| Formula | Symmetry | Case | Method | Remark | Result | expt. |
|---|---|---|---|---|---|---|
| CdMnTe2 (cadmium manganese telluride) | Pm | - | rSCAN | doubtful: it includes the strain energy of another functional's geometry | formation energy -0.56 eV per atom | - |
| Ga3N2As | I-4m2 | - | PET-OMAD-S (machine-learned potential) | - | volume 14.5 Å³ per atom | - |
| InMnO3 (indium manganese oxide) | P6_3/mmc | (0001)-plane biaxial strain: -2.4% | HSE06 | not the ground state | largest spin moment on one atom 3.288 μB | unstrained InMnO3 (hexagonal manganite, P63cm): ordered moment = 3.25 μB (for Mn, 1.5 K, neutron powder diffraction) |
| cristobalite-type BAsO4 | - | (110)-plane biaxial strain: +1% | PET-MAD-S 1.6+D3(BJ) (machine-learned potential) | - | energy relative to the unstrained cell 0.968 meV/atom; mean in-plane stress, positive in tension 1.359 GPa | - |
| VNbS4 (vanadium niobium sulfide) | Cmmm | at p = 2 GPa | PET-OMat-S (machine-learned potential) | - | volume 18.9 Å³ per atom | - |
| MnCr2O4 (manganese chromium oxide) | F-43m | - | PBEsol+U | - | largest spin moment on one atom 4.549 μB | - |
| PbMg4Se5 (lead magnesium selenide) | I4/mmm | at p = 3 GPa | PBE | - | volume 22.0 Å³ per atom | - |
| In6PAs3Sb2 | Cm | - | PET-OMAD-S (machine-learned potential) | without LO-TO splitting | highest zone-center phonon frequency 293 cm⁻¹ | - |
| Pt3PdSi2 (platinum palladium silicide) | Amm2 | biaxially strained by +2% in the (010) plane, cell otherwise fixed | WC | - | theoretical band gap 0.00 eV | - |
| ZrHf2MoSi8 | C222 | - | PBE | - | density of states within about 0.4 eV of the Fermi level 0.311 states/eV per atom | - |
| Mo-Ag compound Mo5Ag2 | Fmmm | (001)-plane biaxial strain: -0.75% | PET-OMat-S (machine-learned potential) | - | volume 16.1 Å³ per atom | - |
| Li3AgO3 | P42/mnm | - | LDA+U | - | volume 10.2 Å³ per atom | - |